Simulation summary

Within mTASK, a substitutional germanium impurity at the boron site (Ge_{B}) (site 2 of 2) in LiZnBO₃ in P1̄ (1 in 8) (remark: doubtful) is found to have a calculated widest gap near the Fermi level of 2.513 eV. Within TASK, a substitutional silicon impurity at the tin site (Si_{Sn}) in CdSnPSb in P1 (1 in 10) is found to have a calculated widest gap near the Fermi level of 0.726 eV and a calculated gap between filled and empty levels of 0.726 eV. Within r2SCAN, Zn substituting for Ga (site 2 of 2) in Ga3Al5P8 in Amm2 (1 in 6) is found to have a calculated widest gap near the Fermi level of 1.734 eV and a calculated gap between filled and empty levels of 0.000 eV. A substitutional copper impurity at the zinc site (Cu_{Zn}) (site 6 of 6) in Zn₃S₂Se in Pm (1 in 12) was studied in vdW-DF3-opt2, where its calculated widest gap near the Fermi level equals 1.410 eV and its calculated gap between filled and empty levels equals 0.000 eV. Within r²SCAN0, a substitutional fluorine impurity at the oxygen site (F_{O}) (4-fold site) in Na₂SiTeO₆ in R3 (1 in 24) (remark: doubtful) is found to have a calculated widest gap near the Fermi level of 2.861 eV. Within HSE06, a substitutional carbon impurity at the nitrogen site (C_{N}) (next to 4 In) in InGaN₂ in P4̄m2 (1 in 16) is found to have a calculated widest gap near the Fermi level of 0.948 eV and a calculated gap between filled and empty levels of 0.000 eV. Measurements on In0.5Ga0.5N (alloy, wurtzite, P63mc) find a band gap of 1.75 eV (film, 295 K, optical absorption). Within RS-DDH, a substitutional phosphorus impurity at the nitrogen site (P_{N}) (next to 4 Ti) in ZrTi₂N₂O₃ in C2/m (1 in 12) is found to have a calculated widest gap near the Fermi level of 2.524 eV and a calculated gap between filled and empty levels of 2.524 eV. I substituting for Se (site 4 of 4) in Pb5Sn2Se7 in C2/m (1 in 14) was studied in HSE06, where its calculated widest gap near the Fermi level equals 0.386 eV and its calculated gap between filled and empty levels equals 0.000 eV.